First-principles data

Calculations on Se substituting for S (site 1 of 3) in Y3CuSiS7 [P63] (1 in 28) with hybrid DFT (HSE06) yield a calculated widest gap near the Fermi level of 2.778 eV and a calculated gap between filled and empty levels of 2.778 eV. With DFT (r2SCAN), we obtain for an Au dopant on a Ga site in chalcopyrite copper gallium telluride (1 in 8) a calculated widest gap near the Fermi level of 0.521 eV and a calculated gap between filled and empty levels of 0.000 eV. Experiment gives undoped CuGaTe2 (I-42d) a band gap of 1.2 eV. With PBE0-1/3, we obtain for a Mn dopant on an In site in zinc-blende indium arsenide (25% Mn) a calculated widest gap near the Fermi level of 0.675 eV, a calculated gap between filled and empty levels of 0.000 eV, a net spin moment of the cell of 4 μB and a largest spin moment on one atom of 4.318 μB. Experiment gives undoped InAs (zincblende, F-43m) a band gap of 0.36 eV (298 K). With GW (G0W0 from PBEsol), we obtain for the neutral S vacancy (site 1 of 2) in Cd6S4SeTe [R3, #146] (24-atom cell) a calculated widest gap near the Fermi level of 1.837 eV and a calculated gap between filled and empty levels of 1.837 eV. Calculations on a neutral Br-on-Cl antisite defect in a sheet of ZrBrCl (36-atom cell) with HISS yield a calculated widest gap near the Fermi level of 1.206 eV and a calculated gap between filled and empty levels of 1.206 eV. Calculations on a Ni dopant on a vanadium site in high-pressure δ-vanadium pentoxide (1 in 8) with DFT (r2SCAN) (remark: doubtful: the cell isn't fully relaxed) yield a calculated widest gap near the Fermi level of 0.908 eV and a calculated gap between filled and empty levels of 0.908 eV. Experimentally, undoped V2O5 (Pmmn) has a band gap of 2.1 eV. Calculations on a Cl dopant on a Se site (next to 3 Cd and 1 Zn) in Cd2Zn3Se2Te3 [Cm, #8] (25% Cl) with hybrid DFT (HSE06) yield a calculated widest gap near the Fermi level of 1.496 eV and a calculated gap between filled and empty levels of 0.000 eV. Calculations on Cl substituting for O in Sr2AlNbO6 [Fm-3m] (1 in 24) with r²SCAN+rVV10 yield a calculated widest gap near the Fermi level of 3.284 eV and a calculated gap between filled and empty levels of 0.000 eV. Calculations on Os substituting for Fe in CeFe4B4 [P42/n] (6.25% Os) with r²SCANh yield a calculated widest gap near the Fermi level of 0.648 eV and a calculated gap between filled and empty levels of 0.648 eV. Calculations on an As dopant on a Ga site in Ga2S2Te [I41md, #109] (1 in 12) with hybrid DFT (HSE06) yield a calculated widest gap near the Fermi level of 2.367 eV and a calculated gap between filled and empty levels of 2.367 eV. With PBEsol+D3(BJ), we obtain for a N dopant on a Ge site in Ba4GeTeI2 [P2/m, #10] (1 in 4) a calculated widest gap near the Fermi level of 0.469 eV and a calculated gap between filled and empty levels of 0.000 eV. With MS0, we obtain for a neutral La vacancy in La2PbCl2 [P-3m1] (30-atom cell) a calculated widest gap near the Fermi level of 0.348 eV and a calculated gap between filled and empty levels of 0.000 eV.